Computed values

According to DFT (LDA), Pb2MnSc3 (#164) has a calculated band gap of 0.0 eV.

At the DFT-PBEsol level, GeSi7 (#8) (under biaxial strain of -0.8% in the (001) plane) shows an energy relative to the unstrained cell of 1.533 meV/atom and a mean in-plane stress, positive in tension of -1.499 GPa.

At the DFT-PBEsol level, NaNbTe2 (P-6m2) (remark: doubtful) shows a mean electronic relative permittivity of 14.37, a mean lattice thermal conductivity at 300 K of 3.956 W/(m K), a lattice thermal conductivity across the c axis at 300 K of 5.043 W/(m K), a lattice thermal conductivity along the c axis at 300 K of 1.782 W/(m K), a mean lattice thermal conductivity at 300 K with a single isotope of each element of 4.012 W/(m K) and a long-wavelength refractive index (mean over directions) of 3.791.

According to DFT (r2SCAN), K2ThAu2Te4 (C2/m) has a formation energy of -1.0 eV per atom.

According to vdW-DF-C09, SnIn4O8 (#12) (uniaxially strained by -2.4% along [001], zero transverse strain) has a calculated band gap of 1.2 eV.

According to AM05, Ag2Ni3Co (#10) (in the CoNi3Cu2 lattice) has a density of states within about 0.2 eV of the Fermi level of 1.047 states/eV per atom, a spin polarisation near the Fermi level of -66.28 % and a largest spin moment on one atom of 1.554 μB.

According to r²SCAN+SOC, CsRb2NbSe3Te (Cm) has a calculated smallest direct gap of 1.982 eV.

According to PET-OMat-S (machine-learned potential), PbSrSeO6 (#149) has a lowest optical phonon at the zone centre (negative if imaginary) of 85.50 cm⁻¹.

According to rVV10, Sc4SnS7 (#164) has a volume of 22 Å³ per atom.

Experiment gives V2Hg2O7 (Pnma) a volume of 12.73 Å³/atom (diffraction). At the PET-OMAD-S (machine-learned potential) level, V2Hg2O7 (#12) shows a volume of 15 Å³ per atom.

At the DFT-PBEsol level, AlV5 (#65) (under 15 GPa pressure) shows a volume of 12 Å³ per atom.

At the DFT (r2SCAN) level, CuRh2Mo (#139) shows a density of 11.15 g/cm³, a mean distance to the nearest neighbour of 2.655 Å and a mean distance from Mo to its 12 nearest neighbours of 2.681 Å.